δ-AuSn | vdW-DF2 | mean atomic volume: 27.5 Å^3/atom; vs measured: volume 22.35 Å³/atom (diffraction)
Cs2MgGe3Se8 [No. 19] | r²SCAN0 | a-axis length: 7.722 angstrom | lattice parameter b: 13.253 angstrom | c: 17.834 angstrom; vs measured: a = 7.663, b = 12.724, c = 17.772 Å (293 K, diffraction, on the paper's own axes)
β-AgI [No. 186] | revTPSS | calculated E_gap: 1.60 eV; vs measured: band gap 2.8 eV (wurtzite, 300 K)
Mg2Pb [Fm-3m], on the r2SCAN structure | HISS | calculated E_gap: 0.40 eV
PbBi2S4 [Pnma] | OFR2 | bulk elastic modulus: 45 GPa; vs measured: bulk modulus 43.9 GPa (galenobismutite, single crystal, single-crystal X-ray diffraction)
TiMn2 [No. 194] | DFT-r2SCAN | spin moment per Ti atom: 0.49 μB | spin moment per Mn atom: 2.85 μB
Na2Ti6O13 [No. 12] | rVV10 | formation energy from the elements: -3.08 eV per atom; vs measured: formation enthalpy -6320 kJ/mol (powder, 298.15 K, hydrofluoric acid solution calorimetry)
CsCl-type TlI [No. 221] | BEEF-vdW | formation energy from the elements: -0.70 eV per atom; vs measured: TlI (Cmcm): formation enthalpy -123.8 kJ/mol (298 K)
BiMn2O5 [Pbam] | rev-vdW-DF2 | spin moment per Mn atom: 2.96 μB
TmZn [Pm-3m] | DFT (LDA) | formation energy from the elements: -0.36 eV per atom
double perovskite Cs2NaFeCl6 [Fm-3m] | DFT (LDA) (remark: without LO-TO splitting) | highest Γ-point phonon frequency: 300 1/cm; vs measured: highest zone-centre phonon 299.7 cm⁻¹ (single crystal, 110 K, polarised Raman scattering)
orthorhombic Ba2YCu3O7 | rev-vdW-DF2 | mean atomic volume: 13.3 Å^3/atom; vs measured: volume 13.25 Å³/atom (diffraction)
AlB2-type CrB2 | SCAN | a-axis length: 2.954 angstrom | c: 3.081 angstrom; vs measured: a = 2.973 Å (hexagonal)
alpha-Na2B4O7 [No. 2] | DFT-HSE06 | formation energy from the elements: -2.46 eV per atom; vs measured: formation enthalpy -777.7 kcal/mol, or -2.594 eV/atom (298 K, crystalline)
calcite-type FeBO3 | r²SCAN+D3 (remark: D3 may have made this false; with HSE06's ε∞) | maximum phonon frequency at Γ with the non-analytical term correction: 1384 1/cm
K2Hg(CN)4 [Fd-3m] | MS2 | formation energy from the elements: 0.07 eV per atom; vs measured: formation enthalpy -32.2 kJ/mol